Calculated properties

Formula & Space group & Case & Theory & Remark & Result & experiment \\
\hline
tetragonal Sr$_2$SnZrS$_2$O$_4$ & No. 87 & - & DFT (LDA) & - & E$_{form}$ -2.5 eV atom⁻¹ & - \\
PbSrTi2O6 & Fm-3m & - & DFT-PBEsol & - & volume per atom 12 A^3/atom & - \\
wurtzite zinc telluride & No. 186 & +0.8% (0001) biaxial strain & DFT-PBE & - & strain energy 0.979 meV atom⁻¹; mean in-plane normal stress in the tension-positive convention 0.739 GPa & - \\
trigonal ordered CdPbS$_{1.5}$Se$_{0.5}$ & No. 156 & in the unit cell of Cd$_2$Hg$_2$S$_3$Se & DFT-PBEsol & - & ⟨d$_{NN}$⟩ 2.560 angstrom; average distance from the Pb site to its 4 nearest neighbors 2.735 angstrom & - \\
AuLaO2 & P63/mmc & - & DFT-PBEsol & - & volume per atom 19 A^3/atom & - \\
tetragonal ordered KTa$_{0.5}$Nb$_{0.5}$O$_3$ & No. 123 & - & DFT-PBEsol & doubtful & effective mass of electrons 0.39 m0 & - \\
orthorhombic tungsten molybdenum rhenium sulfide W$_2$MoReS$_8$ & No. 25 & +0.75% (010) biaxial strain & PBE+D3(BJ) & - & longest S–neighbour distance in the first coordination sphere 2.440 angstrom & - \\
orthorhombic indium tantalum selenide InTaSe$_4$ & No. 65 & - & DFT-PBEsol & - & volume per atom 25 A^3/atom & - \\
MgZn4S3Se2 & R3m & - & LAK & doubtful: it includes the strain energy of another functional's geometry & E$_{form}$ -1.1 eV atom⁻¹ & - \\
Mo6PbS8 & R-3 & -1.5% biaxial strain in the (0001) plane & DFT-PBEsol & - & strain energy 3.882 meV atom⁻¹; mean in-plane normal stress in the tension-positive convention -2.236 GPa & - \\
monoclinic molybdenum niobium titanium oxide MoNbTi$_2$O$_8$ & No. 12 & pressurized to 4 GPa & DFT-PBEsol & - & cell parameter a 9.397 angstrom; unit cell dimension b 5.803 angstrom; c lattice constant 4.698 angstrom; ρ 5.349 g cm⁻³; ⟨d$_{NN}$⟩ 1.957 angstrom; shortest bond length from Mo to its first coordination sphere 1.970 angstrom & - \\
tetragonal Pb$_2$InPO$_6$ & No. 123 & - & DFT (LDA) & - & volume per atom 12 A^3/atom & - \\
tetragonal WAl$_3$ intermetallic & No. 139 & - & DFT-PBE & - & volume per atom 15 A^3/atom & - \\
In2GaAlSb4 & P3m1 & -3.6% biaxial strain in the (11-20) plane & PBE+D3(BJ) & - & volume per atom 31 A^3/atom & - \\
AlH3 & R-3c & -2.25% biaxial strain in the (10-10) plane & HSE06@PBE & - & calculated smallest direct gap 4.163 eV & unstrained AlH3 (R-3c): optical gap 3.72 eV (powder, UV-vis diffuse reflectance absorption edge) \\
orthorhombic Mn2SeSO8 & #38 & +1% (001) biaxial strain & CHGNet 0.3.0 (machine-learned potential) & - & volume per atom 13 A^3/atom & - \\
wurtzite ZnSe & P63mc & - & DFT-PBEsol & doubtful & ε(0) 10 & ZnSe (F-43m): static permittivity 9.1 (unclamped) \\
monoclinic magnesium cadmium manganese sulfide MgCd$_2$MnS$_4$ & No. 6 & +5.4% shear deformation between [100] and [001] & DFT-HSE06 & - & magnetic moment per atom 0.6 μB per atom & - \\
InBiSb$_4$Se$_6$Te$_3$ & - & 2D sheet, under an in-plane biaxial strain of +4.8% & DFT-PBEsol & - & ⟨d$_{NN}$⟩ 2.791 angstrom; vertical distance between the top and bottom atoms 6.938 angstrom; shortest bond length from In to its first coordination sphere 2.657 angstrom; longest In–neighbour distance in the first coordination sphere 2.704 angstrom & - \\
HfSnSe4 & - & sheet & DFT-PBEsol & - & ⟨d$_{NN}$⟩ 2.675 angstrom; vertical distance between the top and bottom atoms 3.177 angstrom; cell parameter a 3.714 angstrom; unit cell dimension b 6.635 angstrom; average distance from the Hf site to its 6 nearest neighbors 2.671 angstrom & - \\
cubic platinum nickel silicide PtNiSi & No. 216 & - & DFT-PBEsol & - & wavenumber of the lowest-lying optical phonon at the Brillouin zone centre (negative if imaginary) 189.3 cm⁻¹ & - \\
monoclinic ordered Ge$_{0.25}$Si$_{0.75}$O$_2$ & No. 12 & -1% (010) biaxial strain & DFT-r2SCAN & - & volume per atom 8 A^3/atom & - \\
orthorhombic molybdenum tin sulfide Mo$_3$SnS$_8$ & No. 44 & +2.25% (010) biaxial strain & GFN1-xTB (tight binding) & - & calculated E$_{gap}$ 0.0 eV & - \\
monoclinic Ge$_5$Si$_7$ & No. 8 & +1% (001) biaxial strain, out-of-plane dimension fixed & HSE06@PBE & - & calculated E$_{gap}$ 1.0 eV & - \\
In5AlSb6 & Cm & +0.75% uniaxial strain along [010] & DFT-PBE & - & cell parameter a 24.05 angstrom; unit cell dimension b 4.686 angstrom; c lattice constant 8.003 angstrom; ρ 5.187 g cm⁻³; ⟨d$_{NN}$⟩ 2.815 angstrom; shortest bond length from Sb to its first coordination sphere 2.718 angstrom & - \\
SnGe13 & Cm & -2% biaxial strain in the (010) plane & GFN1-xTB (tight binding) & - & strain energy 7.008 meV atom⁻¹; mean in-plane normal stress in the tension-positive convention -2.104 GPa & - \\
tetragonal Ti$_2$N$_2$O & No. 139 & - & DFT-PBE & - & ρ 3.247 g cm⁻³; ⟨d$_{NN}$⟩ 1.894 angstrom; cell parameter a 3.785 angstrom; c lattice constant 9.975 angstrom; average distance from the Ti site to its 4 nearest neighbors 1.962 angstrom & - \\
cubic BaTiO3 & Pm-3m & - & PBE+SOC & - & total-energy difference E − E_Amm2 10.53 meV atom⁻¹ & - \\
orthorhombic palladium vanadium oxide PdV$_2$O$_4$ & No. 74 & - & PBE+U & - & maximum spin magnetic moment on a single atom 1.950 Bohr magnetons & - \\
rock-salt NbC & Fm-3m & -1.5% biaxial strain in the (111) plane & DFT-PBE & - & volume per atom 11 A^3/atom & unstrained NbC (Fm-3m): volume 11.16 Å³/atom (diffraction) \\
orthorhombic ordered Hf$_{0.5}$Ti$_{0.5}$Ge & No. 38 & +3% (001) biaxial strain, out-of-plane dimension fixed & DFT-PBEsol & doubtful & average Fermi velocity 3.654 10⁵ m/s & - \\
trigonal TiSn intermetallic & No. 164 & - & DFT-PBE & - & DOS near E$_F$ (about ±0.2 eV) 0.953 states/eV per atom; average Fermi velocity 2.553 10⁵ m/s; spin polarisation near the Fermi level -29.13 %; maximum spin magnetic moment on a single atom 0.807 Bohr magnetons & - \\